DFT results

orthorhombic Sn2GePb5 [Cmm2, no. 35] by r2SCAN+SOC → energy of formation 0.14 eV/atom
rhombohedral titanium nitride (TiN) [R3m, no. 160] by r2SCAN+SOC → density of states within about 0.2 eV of the Fermi level 0.187 states/eV per atom, mean Fermi velocity 2.663 10⁵ m/s
CaAl2S4 [I422] by r2SCAN → volume 22.0 Å³/atom
triclinic Cs2Sb2SeTe3 [P1, no. 1] by r2SCAN → lowest optical phonon at the zone centre (negative if imaginary) 21.18 cm⁻¹, mean electronic relative permittivity 5.905, long-wavelength refractive index (mean over directions) 2.430
tetragonal calcium aluminum telluride (CaAl2Te4) [I422, no. 97] by HSE06 → theoretical band gap 2.07 eV
HfV2O [Cmmm] by MACE-MPA-0 (machine-learned potential) → volume 14.6 Å³/atom
trigonal Ti3STe5 [P3m1, no. 156] by rVV10 → density 5.623 g/cm³, mean distance to the nearest neighbour 2.722 Å, lattice constant a 3.743 Å, lattice constant c 19.81 Å, mean distance from the Ti site to its first shell of neighbours 2.723 Å
BaSiP2O8 [C2/m], -2% uniaxial strain along [010] by PBEsol → volume 12.4 Å³/atom
hexagonal Nb6CN5 [P-6m2, no. 187] by r2SCAN → phonon-limited resistivity at 300 K 24.8 μΩ cm
rhombohedral potassium rubidium indium chloride (KRb2InCl6) [R-3, no. 148] by r2SCAN (remark: without LO-TO splitting) → top optical phonon 280 cm-1
tetragonal Hf-Zr-Cu compound HfZrCu2 [P4mm, no. 99] by WC → volume 16.7 Å³/atom
L-SbOF [Pnma, no. 62] by PBEsol (remark: without LO-TO splitting) → top optical phonon 594 cm-1
tetragonal Si3GeSn2 [I-4m2, no. 119], +2% biaxial strain in the (001) plane by r2SCAN → strain normal to the (001) plane -1.596 %
monoclinic HfTiSe2Te2 [P2/m, no. 10], +1% uniaxial strain along [010] by rVV10 → lattice constant a 6.511 Å, lattice constant b 3.811 Å, lattice constant c 6.582 Å, density 6.511 g/cm³, mean distance to the nearest neighbour 2.701 Å, shortest distance from Hf to its first shell of neighbours 2.698 Å
monoclinic sodium lithium strontium bromide (NaLiSrBr4) [Cm, no. 8], at 4 GPa by PET-OMAD-S (machine-learned potential) → lowest optical phonon at the zone centre (negative if imaginary) 46.01 cm⁻¹
monoclinic aluminum niobium oxide (AlNbO4) [P2/c, no. 13], -1% biaxial strain in the (100) plane by PBEsol → lowest optical phonon at the zone centre (negative if imaginary) 154.1 cm⁻¹, mean electronic relative permittivity 5.064, long-wavelength refractive index (mean over directions) 2.250
ScIn6GaN8 [P3m1] by PET-OMAD-S (machine-learned potential) → lowest optical phonon at the zone centre (negative if imaginary) 35.99 cm⁻¹, mean lattice thermal conductivity at 300 K 40.81 W/(m K), lattice thermal conductivity across the c axis at 300 K 49.54 W/(m K), lattice thermal conductivity along the c axis at 300 K 23.34 W/(m K), mean lattice thermal conductivity at 300 K with a single isotope of each element 41.20 W/(m K)
tetragonal copper niobium antimonide (CuNb2Sb3) [P-4m2, no. 115], -0.75% uniaxial strain along [001] by PBEsol+DMFT → largest lasting moment of a d shell in the paramagnet 0.184 μB, largest instantaneous moment of a d shell 1.766 μB, mass enhancement of the quasiparticles 1.134
CuGaAl2 [Cmcm] by SevenNet-l3i5 (machine-learned potential) → shear modulus (Hill average) 8.60 GPa, Young's modulus (Hill average) 24.86 GPa, Poisson's ratio (Hill average) 0.446, longitudinal speed of sound in a polycrystal 4.257 km/s, transverse speed of sound in a polycrystal 1.334 km/s, elastic Debye temperature 179.2 K
tetragonal HfZr2GeO8 [P-42m, no. 111] by r2SCAN+D3(BJ)-ATM (remark: doubtful: it includes the strain energy of another functional's geometry) → energy of formation -3.32 eV/atom
tetragonal Mg-Zr-Ga compound MgZr2Ga [P4/mmm, no. 123] by PBEsol (remark: doubtful) → mean Fermi velocity 3.436 10⁵ m/s, Drude plasma energy (along c) 3.135 eV
triclinic Mg2Cd2Se3S [P1, no. 1] by r2SCAN → mean distance from Se to its 4 nearest neighbours 2.623 Å
monoclinic sodium oxide (NaO3) [P21, no. 4], at 5 GPa by HSE06 (remark: doubtful: the cell's symmetry or starting geometry may have kept it from a lower structure) → lowest optical phonon at the zone centre (negative if imaginary) 81.04 cm⁻¹
tetragonal Cu-In-Sn compound CuInSn [P4/nmm, no. 129] by r2SCAN → phonon-limited resistivity at 300 K 10.1 μΩ cm
trigonal Sr-Ca-Ag-Ga compound SrCaAg2Ga2 [P-3m1, no. 164] by WC → density of states within about 0.2 eV of the Fermi level 0.649 states/eV per atom
cubic V-Cr-Ru compound V3CrRu4 [Im-3m, no. 229] by PBEsol+SOC → density of states within about 0.4 eV of the Fermi level 1.292 states/eV per atom, largest spin moment on one atom 2.364 μB, largest orbital moment on one atom, in size 0.005 μB
monoclinic bismuth niobium oxide (BiNbO4) [C2/c, no. 15] by r2SCAN → energy of formation -2.29 eV/atom
Mg2ZnTe3 [P-3m1] by PET-OMat-S (machine-learned potential) → volume 25.9 Å³/atom
orthorhombic CuAsS2 [Pnma, no. 62] by LDA (remark: doubtful: the gap is so narrow that the bands may be crossed or inverted) → theoretical band gap 0.13 eV
orthorhombic Ca-Cd-Cu-Ga compound Ca2CdCuGa6 [C222, no. 21] by rev-vdW-DF2 (remark: doubtful: it includes the strain energy of another functional's geometry) → energy of mixing from CaCdGa3 and CaCuGa3 in the I-4m2 structure -8.016 meV/atom
LuRu2B2 [I4/mmm] by SevenNet-l3i5 (machine-learned potential) (remark: doubtful: this method may have relaxed the cell to another structure than the given one; without LO-TO splitting) → top optical phonon 580 cm-1
hexagonal diamond Si [P63/mmc, no. 194], +3% shear strain between [1-100] and [0001] by PBEsol (remark: without LO-TO splitting) → top optical phonon 505 cm-1; vs experimental value: unstrained Si (4-layer polytype, P63/mmc): highest zone-centre phonon 516 cm⁻¹ (powder, Raman at room temperature)